DFT results

[SevenNet-l3i5 (machine-learned potential)] Ag5AuO4 in C2/m (remark: doubtful: it relaxed to a cell whose proportions differ from the given one's by over 8%): E_form = 0.0 eV/atom
[PBEsol] CaAu₄Sb₂ in R3̄m: E_form = -0.3 eV/atom
[PBEsol] YZrGe in P4/nmm: E_form = -0.8 eV/atom
[LDA] Sn₂O in P3̄m1: E_form = -0.7 eV/atom
[PET-MAD-S 1.6 (machine-learned potential)] In2Ga3AlP6 in Pmm2: E_form = -0.5 eV/atom
[r²SCAN] vanadium trichloride (VCl₃) in R3̄c: E_form = -1.6 eV/atom; vs measured: VCl3 (R-3): formation enthalpy = -580.8 kJ/mol (298 K, standard value quoted from the CRC Handbook)
[r²SCAN+rVV10] HfWPtS₆ in P3m1: E_form = -1.0 eV/atom
[HSE06] CaAg4Sb2 in R-3m: E_form = -0.4 eV/atom
[MS-B86bl] NiPt₃Si₈ in Pm3̄m: E_form = -0.4 eV/atom
[OFR2] Ti₂Mo in I4/mmm (remark: doubtful: it includes the strain energy of another functional's geometry): E_form = 0.0 eV/atom
[r²SCAN] Sn2Si3 in C2/m: E_form = 0.1 eV/atom
[HSE06] Ti₃C₂V in P6₃/mmc: E_form = -0.6 eV/atom
[LDA] Rb2PoI6 in I4/m: E_form = -1.2 eV/atom
[HSE06] Ti2NbMo5 in C2/m: E_form = -0.1 eV/atom
[PBEsol] FeAu in P4/nmm: E_form = 0.1 eV/atom
[r²SCAN] La₂ZnAl₃ in R3̄m: E_form = -0.5 eV/atom
[HSE06] NbTiAl in Imma (remark: doubtful: it includes the strain energy of another functional's geometry): E_form = -0.2 eV/atom
[HSE06] CaTaO₃ in P4/mbm: E_form = -2.8 eV/atom
[r²SCAN] ScZrTi₂As₂ in I4mm: E_form = -1.1 eV/atom
[SCAN+rVV10] Sn₄SSe₃ in Pmmm (remark: doubtful: it includes the strain energy of another functional's geometry): E_form = -0.4 eV/atom
[MACE-MPA-0 (machine-learned potential)] ZrTa2GaC2 in P63mc: E_form = -0.7 eV/atom
[PBEsol] VMo₅Al₂ in P4̄m2: E_form = -0.3 eV/atom
[vdW-DF3-opt2] PtCdAgZn in P4mm: E_form = -0.1 eV/atom
[r²SCAN-L] Ba₃SSe₂ in Immm: E_form = -2.3 eV/atom